Simulation summary

## CsBrF6 in R-3m, uniaxial [0001] strain of +1.5%
DFT (PBEsol) results
atomic volume: 19.4 Å^3/atom
lab value: unstrained CsBrF6 (R-3): volume 17.48 Å³/atom (diffraction)